- tetragonal Pu4LaCo3 (I4/mcm): AM05 (remark: doubtful: it includes the strain energy of another functional's geometry) formation energy -0.02 eV per atom
- In6GaP7 (R3): GGA-PBEsol formation energy -0.23 eV per atom
- cubic TiMnPtIn (F-43m): RPA@PBEsol (remark: doubtful: it includes the strain energy of another functional's geometry) formation energy -0.42 eV per atom
- orthorhombic LiO2Cl (Cmcm): MACE-MPA-0+D3(BJ) (machine-learned potential) formation energy -0.94 eV per atom
- tetragonal PbZn4Se5 (I4/mmm): r²SCAN formation energy -0.46 eV per atom
- MnCo2Pt9 (P4/mmm): GGA-PBEsol formation energy -0.13 eV per atom
- tetragonal Cs2MnF4 (I4/mmm): WC (remark: doubtful: it includes the strain energy of another functional's geometry) formation energy -2.54 eV per atom
- monoclinic InGaPAs (Pm): SCAN (remark: doubtful: it includes the strain energy of another functional's geometry) formation energy -0.34 eV per atom
- tetragonal Nb2In (I4/mmm): HSE formation energy -0.07 eV per atom
- monoclinic WAg2Ni2 (C2/m): r²SCAN formation energy 0.39 eV per atom
- tetragonal Co4PtAl5 (P4/mmm): optB88-vdW (remark: doubtful: it includes the strain energy of another functional's geometry) formation energy -0.67 eV per atom
- MgZn2SSe2 (Cmc21): LDA (remark: doubtful: it includes the strain energy of another functional's geometry) formation energy -0.93 eV per atom
- NiAuPd3In (P-6m2): RPA@r2SCAN formation energy -0.21 eV per atom
- orthorhombic Mo4Cu3 (Fmmm): HSE formation energy 0.34 eV per atom
- tetragonal Zr4Ni4LiAg (P4/mnc): r²SCAN formation energy -0.32 eV per atom
- Zr2NbNi4Si4 (Imm2): SOGGA (remark: doubtful: it includes the strain energy of another functional's geometry) formation energy -0.93 eV per atom
- Pb3CdSnTe5 (R3m), R3m order with 21% unlike pairs: GGA-PBEsol formation energy -0.33 eV per atom
- Nb2MoCrN4 (P-6m2): r²SCAN formation energy -0.77 eV per atom
- monoclinic Ca5MgTe5S (Cm): GGA-PBEsol formation energy -1.57 eV per atom
- tetragonal Li3GaTe4 (I-42m): r²SCAN formation energy -0.61 eV per atom
- rhombohedral Mg2PtGaO6 (R3): optB86b-vdW (remark: doubtful: it includes the strain energy of another functional's geometry) formation energy -1.88 eV per atom
- triclinic NbPtS2TeSe (P1), P1 atomic arrangement with 80% mixed pairs: BEEF-vdW (remark: doubtful: it includes the strain energy of another functional's geometry) formation energy -0.53 eV per atom
- monoclinic Ba2PbWO6 (C2/m): optB88-vdW formation energy -2.73 eV per atom
- tetragonal ScCu4As2 (P4_2/mnm): r²SCAN formation energy -0.41 eV per atom
- monoclinic Ni2AuAgIn4 (P2/m): WC formation energy 0.00 eV per atom
- triclinic Cu2AlGaSSe3 (P1): r²SCAN formation energy -0.71 eV per atom
- tetragonal UNI (P4/nmm): SevenNet-0 (machine-learned potential) (remark: doubtful: it includes the strain energy of another functional's geometry) formation energy -1.43 eV per atom
- rhombohedral Mg3ZnSTe3 (R3m): GGA-PBEsol formation energy -0.82 eV per atom
- tetragonal In2AlAs3 (I4/mmm): PET-MAD-S 1.6 (machine-learned potential) formation energy -0.15 eV per atom
- orthorhombic GeS (Pnma): rev-vdW-DF2 formation energy -0.40 eV per atom; vs experimental value: formation enthalpy -69 kJ/mol (298 K)
- LiAuH2 (R-3m): HSE formation energy -0.25 eV per atom
- IrGa (R-3m): MS0 formation energy -0.27 eV per atom; vs experimental value: IrGa (Pm-3m): formation enthalpy -86.6 kJ/mol (give or take 0.019, by direct synthesis calorimetry)